compound; space group; system; functional; remark; result; experiment
Pt3TeS5; No. 8; +1.5% uniaxial strain along [010]; HSE06+D3(BJ); -; "ΔE vs. the undeformed cell 2.271 meV/atom; uniaxial normal stress (compression negative) 2.639 GPa"; -
TiNiSi4; R-3m; -0.75% uniaxial strain along [11-20]; DFT-HSE06; -; calculated energy gap 0.0 eV; -
Pb3Ge2Se2Te3; No. 160; -; DFT-r2SCAN; -; V/N 30 Å³ per atom; -
GaIn2Zr; No. 123; -; BEEF-vdW; doubtful: it includes the strain energy of another functional's geometry; E_f -0.2 eV per atom; -
K2SiF2Cl4; No. 12; -; WC; doubtful; harmonic mean of the directional hole effective masses 1.394 m_e; -
V3Ta2; No. 69; -; r²SCAN-L; -; DOS within ~0.2 eV of EF 1.418 states/eV per atom; -
Ti4Al; I4/m; on the lattice of Zr4Al; DFT-r2SCAN; -; "mean nearest-neighbour distance 3.033 Å; Ti-site bond length averaged over the 12 nearest neighbours 3.132 Å"; -
Pd3WTi4; No. 123; -; r²SCAN-L; -; DOS within ~0.2 eV of EF 1.236 states/eV per atom; -
GaRu2Cr; No. 225; -; DFT-PBEsol; -; V/N 13 Å³ per atom; -
β-Cr2N; -; -; PET-OMat-S (machine-learned potential); without LO-TO splitting; top zone-centre optical mode 661 1/cm; -
ordered In0.8Ga0.2P0.2As0.8; No. 160; -; HSE12; -; V/N 27 Å³ per atom; -
BiTaNa2O6; No. 146; -0.8% biaxial strain in the (0001) plane; DFT-PBEsol; without LO-TO splitting; top zone-centre optical mode 808 1/cm; -
monoclinic Ga2O3; -; -1.2% biaxial strain in the (100) plane; DFT-r2SCAN; -; V/N 10 Å³ per atom; unstrained Ga2O3 (C2/m): volume 10.44 Å³/atom (273 K, diffraction)
PdLaTe; No. 187; -; SG4; -; calculated energy gap 0.0 eV; -
HfSnS2Se2; Cm; -1.5% uniaxial strain along [001]; r²SCAN+D3(BJ)-ATM; -; V/N 25 Å³ per atom; -
K3In2I5; I4/mmm; -; PET-OMat-S (machine-learned potential); -; bulk modulus K 11 GPa; -
ordered Sc0.5In0.25Ga0.25N; No. 38; -3.6% uniaxial strain along [100]; PBE0; -; calculated energy gap 3.1 eV; -
CaPdAlSi2; I-4m2; -; MS0; -; DOS within ~0.2 eV of EF 0.214 states/eV per atom; -
ScAsO4; No. 88; -; DFT (LDA); -; minimum optical phonon frequency ω_min at the Γ point (imaginary modes negative) 176.8 1/cm; -
ordered InTe0.5Se0.5; No. 160; -; PBEsol+D3; -; V/N 32 Å³ per atom; -
ordered Sc0.25Ga0.25Al0.5N; No. 99; at 2 GPa; DFT-r2SCAN; -; V/N 9 Å³ per atom; -
Au3GeBi2; No. 139; -; SevenNet-0 (machine-learned potential); doubtful: it relaxed to a cell whose proportions differ from the given one's by over 8%; V/N 24 Å³ per atom; -
ZrAgPdAu; Pmmm; -; PBEsol+DMFT; -; "largest screened d-shell local moment in the paramagnetic phase 0.014 Bohr magnetons; instantaneous d-shell moment (maximum over sites) 0.725 Bohr magnetons; quasiparticle mass renormalization 1.006"; -
Ca2MnI6; P-31m; -; DFT-r2SCAN; -; largest local magnetic moment (spin contribution) 4.486 Bohr magnetons; -